Simulation summary

La3In (P63/mmc) by DFT (PBE) -> E_f -0.29 eV atom⁻¹
Rb2SiF6 (Fm-3m) by DFT (r2SCAN) -> E_f -3.42 eV atom⁻¹; vs lab value: formation enthalpy = -2838 kJ/mol (single crystal, 298 K)
LiLa2NbO6 (P21/c) by DFT (r2SCAN) -> E_f -3.33 eV atom⁻¹
omeiite (OsAs2) (Pnnm) by DFT (r2SCAN) -> E_f -0.28 eV atom⁻¹
NaInO2 (R-3m) by hybrid DFT (HSE06) -> E_f -1.68 eV atom⁻¹
K2SeO3 (P-3) by hybrid DFT (HSE06) -> E_f -1.49 eV atom⁻¹; vs lab value: K2SeO3 (phase not stated): formation enthalpy = -979.5 kJ/mol, or -1.692 eV/atom (298 K)
FeAs2 (I4/mcm) by DFT (r2SCAN) -> E_f 0.15 eV atom⁻¹; vs lab value: FeAs2 (Pnnm): formation enthalpy = -86 kJ/mol, or -0.2971 eV/atom (powder, high-temperature calorimetry by Stolyarova)
fluorite-type NbH2 by DFT (r2SCAN) -> E_f -0.27 eV atom⁻¹
LuNi2Al (Fm-3m) by DFT (PBEsol) -> E_f -0.53 eV atom⁻¹
RbCeTe2 (R-3m) by DFT (r2SCAN) -> E_f -1.70 eV atom⁻¹
RbLaSe2 (R-3m) by r2SCAN+rVV10 -> E_f -2.09 eV atom⁻¹
half-Heusler LiMgBi (F-43m) by DFT (r2SCAN) -> E_f -0.54 eV atom⁻¹